PET-OMat-S (machine-learned potential) predicts that GeSi3 [#9] (+1.5% [100] uniaxial strain) has a mean atomic volume of 19.3 Å3/atom.

BLYP predicts that Sn2PtCdO6 [#65] (+0.75% [001] uniaxial strain) has a mean atomic volume of 14.0 Å3/atom.

PET-OMat-S (machine-learned potential) gives Nb2ZnC [P63/mmc] a mean atomic volume of 14.9 Å3/atom.

DFT-r2SCAN gives CaAg3Zn2 [Cmmm] a mean atomic volume of 19.1 Å3/atom.

DFT-PBEsol gives ZrKCs2OH5 [#107] (+0.5% [100] uniaxial strain) a mean atomic volume of 20.0 Å3/atom.

DFT-r2SCAN gives MnPtCl6 [R-3] a mean atomic volume of 22.1 Å3/atom.

r2SCAN+rVV10 predicts that WMgS4 [#15] has a mean atomic volume of 21.8 Å3/atom.

Experiment gives BP (F-43m) a volume of 11.68 Å³/atom (diffraction). DFT (LDA) gives zinc-blende BP [F-43m] a mean atomic volume of 11.3 Å3/atom.

SevenNet-l3i5 (machine-learned potential) gives Al3CuRu2 [#65] a mean atomic volume of 13.4 Å3/atom.

PET-OMat-S (machine-learned potential) gives GeSi7 [#8] a mean atomic volume of 20.8 Å3/atom.

DFT-r2SCAN predicts that GaInYSc [#99] has a mean atomic volume of 22.5 Å3/atom.

r2SCAN+D3(BJ) predicts that ScSCl [#59] has a mean atomic volume of 22.9 Å3/atom.

PET-OMAD-S (machine-learned potential) gives SnGe12Si3 [#156] a mean atomic volume of 22.8 Å3/atom.

PET-OMat-S (machine-learned potential) predicts that Mg2Na2SbP [#129] (SL with (m, n) = (2, 2)) has a mean atomic volume of 24.7 Å3/atom.

DFT-HSE06 predicts that SnCeO4 [#123] ((001)-plane biaxial strain: -3%) has a mean atomic volume of 11.5 Å3/atom.

DFT-PBEsol gives NbTa3C2 [#6] a mean atomic volume of 13.7 Å3/atom.

DFT-r2SCAN predicts that Na4Br3Cl [Pm-3m] has a mean atomic volume of 25.0 Å3/atom.

PET-OMat-S (machine-learned potential) predicts that TiSiC2 [#156] (at 6 gigapascals) has a mean atomic volume of 11.5 Å3/atom.

DFT-r2SCAN gives HgCd5STe5 [#156] a mean atomic volume of 33.6 Å3/atom.

DFT-PBEsol predicts that Co4AlNb [#216] has a mean atomic volume of 11.8 Å3/atom.

DFT-PBEsol predicts that ZnCd2C3N6 [C2/m] (+1% biaxial strain in the (010) plane) has a mean atomic volume of 12.2 Å3/atom.

DFT-HSE06 gives Cu2MnZrO4 [Amm2] a mean atomic volume of 13.2 Å3/atom.

In experiments on InS (Pnnm), the volume is 23.29 Å³/atom (diffraction). DFT (LDA) gives InS [#58] (remark: doubtful: it relaxed to a cell whose proportions differ from the given one's by over 8%) a mean atomic volume of 22.2 Å3/atom.

DFT-PBEsol gives Al2ScYN4 [#12] ((010)-plane biaxial strain: +1.2%) a mean atomic volume of 10.7 Å3/atom.

PET-OMAD-S (machine-learned potential) gives InSr3O [#221] a mean atomic volume of 27.2 Å3/atom.

rVV10 gives YVS4 [P-1] (at 3 GPa) a mean atomic volume of 22.4 Å3/atom.

DFT-PBEsol predicts that GaIn5P6 [#21] has a mean atomic volume of 24.4 Å3/atom.

DFT-HSE06 gives AlLu [#221] (-0.8% [001] uniaxial strain) a mean atomic volume of 21.7 Å3/atom.

DFT-PBEsol gives Al3InN2As2 [#156] a mean atomic volume of 17.3 Å3/atom.

When unstrained HfPbO3 (Pbam) is measured, the volume is 13.97 Å³/atom (diffraction). DFT-HSE06 predicts that HfPbO3 [#160] ((0001)-plane biaxial strain: -2.25%) has a mean atomic volume of 13.8 Å3/atom.

In the lab, unstrained MgTe (P63mc) shows a volume of 33.00 Å³/atom (diffraction). DFT (LDA) predicts that MgTe [#216] ((001)-plane biaxial strain: +1.6%) has a mean atomic volume of 32.5 Å3/atom.

As measured, unstrained YSi2 (P6/mmm) has a volume of 17.71 Å³/atom (diffraction). DFT-HSE06 gives tetragonal YSi2 (-1.5% [100] uniaxial strain) a mean atomic volume of 19.0 Å3/atom.